{"compound": "trigonal RbCaIrH₆", "space_group": "P3m1", "method": "r2SCAN", "remark": "without LO-TO splitting", "highest optical phonon frequency at Γ [cm-1]": 2063}
{"compound": "cubic Na₂Pb₂O₃", "space_group": "I2₁3", "method": "r2SCAN", "computed smallest valence-to-conduction band separation at the same k-point [eV]": 1.70}
{"compound": "orthorhombic antimony oxychloride (SbOCl)", "space_group": "Pnma", "method": "r2SCAN", "cell volume per atom [Å^3/atom]": 24.9, "experimental value": "SbOCl (P21/c): volume = 22.66 Å³/atom (diffraction)"}
{"compound": "K2NiF4-type Rb₂MgF₄", "method": "DD-r²SCANH with spin-orbit coupling", "computed bandgap [eV]": 12.22}